First-principles data

Fe3NiB4 [Imm2]
functional: PBEsol
magnetization M: 0.42 μB/atom

ScBi2FeO6 [R3], -0.75% uniaxial strain along [0001]
functional: HSEsol
remark: not the ground state
magnetization M: 0.50 μB/atom

BaCo3Ir4O12 [Im-3]
functional: PBE+U
magnetization M: 0.26 μB/atom

Fe3PdPtNi [P4mm]
functional: PBEsol
remark: not the ground state
magnetization M: 1.66 μB/atom

Cs2Cr2V2O9 [P1]
functional: r2SCAN
magnetization M: 0.40 μB/atom

Li2CrSiO5 [Pmn21]
functional: PBE+U
magnetization M: 0.22 μB/atom

Li2CoMnO4 [I-4m2]
functional: WC
magnetization M: 0.51 μB/atom

TiNiCuAl [P4mm]
functional: PBE
magnetization M: 0.16 μB/atom

half-Heusler MnNiSb
functional: vdW-DF-cx
magnetization M: 1.33 μB/atom
experimental value: saturation moment per atom = 1.3 μB (half-Heusler, approximate value)

VSnSe4 [P2/m], uniaxial strain ε = -1.5% along [010]
functional: PBE+rVV10L
magnetization M: 0.00 μB/atom

RuCo3GeSi3 [R3], +1.5% (0001) biaxial strain
functional: PBE
magnetization M: 0.12 μB/atom

Hf3CrN4 [C2/m]
functional: optB86b-vdW
magnetization M: 0.10 μB/atom

Ti3Ag [Pm-3m]
functional: PBEsol
remark: doubtful: differences from other cells or methods may come from unequal k-meshes, smearings or other settings
magnetization M: 0.00 μB/atom

Sr2Cu3O4Br2 [I4/mmm], -1% uniaxial strain along [001]
functional: vdW-DF
magnetization M: 0.00 μB/atom

LiFeRhO4 [Imma]
functional: r2SCAN
magnetization M: 0.57 μB/atom

TiBiAl2O6 [R3], shear strain of +4.5% between the [11-20] and [1-100] directions
functional: RPBE
magnetization M: 0.10 μB/atom

NaFeO2 [C2/m], +0.5% biaxial strain in the (100) plane
functional: LDA+U
magnetization M: 0.00 μB/atom
experimental value: unstrained NaFeO2 (R-3m): saturation moment per atom = 1.25 μB (in a saturating field, pulsed-field magnetization to 25 T)

Fe [Fm-3m]
functional: AM05
remark: doubtful
magnetization M: 0.35 μB/atom
experimental value: Fe (Im-3m): saturation moment per atom = 2.22 μB (bulk)

MnFePtCo9 [P3m1], -2% biaxial strain in the (0001) plane
functional: PBE
magnetization M: 1.68 μB/atom

YTiO3 [Pm-3m], in the unit cell of YAlO3
functional: r2SCAN
magnetization M: 0.00 μB/atom
experimental value: unstrained YTiO3 (phase not stated): saturation moment per atom = 0.168 μB (single crystal, 4.2 K)

Mn3Ga [Pm-3n], uniaxial strain ε = -0.5% along [111]
functional: r2SCAN
magnetization M: 2.89 μB/atom
experimental value: unstrained Mn3Ga (D0_22, I4/mmm): saturation moment per atom = 0.1 μB

α-MnS [Fm-3m], +2.4% biaxial strain in the (001) plane, other dimensions held
functional: rev-vdW-DF2
remark: not the ground state
magnetization M: 2.20 μB/atom

Gd3Ag2ZnGa8 [Immm]
functional: PBE+U
magnetization M: 1.55 μB/atom

Li5FeTi6O16 [Pm]
functional: r2SCAN
magnetization M: 0.18 μB/atom